{"formula": "As4Se5", "sg": "P2_1/m", "case": "at 3 GPa", "xc": "r²SCAN50", "computed lowest direct bandgap [eV]": 3.930}
{"formula": "chalcopyrite lithium gallium diselenide", "experiment": "band gap 3.3 eV (powder, diffuse reflectance)", "xc": "GW (G₀W₀@r²SCAN)", "computed lowest direct bandgap [eV]": 3.758}
{"formula": "In2Ga2S3Se", "sg": "R3m", "case": "+2% biaxial strain parallel to (0001), zero out-of-plane strain", "xc": "r²SCAN0", "computed lowest direct bandgap [eV]": 2.238}
{"formula": "BaMg3S4", "sg": "P6_3/mmc", "case": "cell parameters taken from BaMg3Se4", "xc": "HSE06", "computed lowest direct bandgap [eV]": 2.850}
{"formula": "chalcopyrite zinc tin nitride", "case": "uniaxial [001] strain of +2%, laterally clamped", "xc": "r2SCAN", "computed lowest direct bandgap [eV]": 0.320}
{"formula": "Rb2CaCl2I2", "sg": "I4/mmm", "case": "biaxially strained by +1% in the (001) plane", "xc": "HSE06", "computed lowest direct bandgap [eV]": 5.139}
{"formula": "ScIn3Se4Te2", "sg": "Cm", "xc": "r2SCAN", "computed lowest direct bandgap [eV]": 0.180}
{"formula": "Cu4Zn2Si2Se5S3", "sg": "P1", "xc": "r2SCAN", "computed lowest direct bandgap [eV]": 1.272}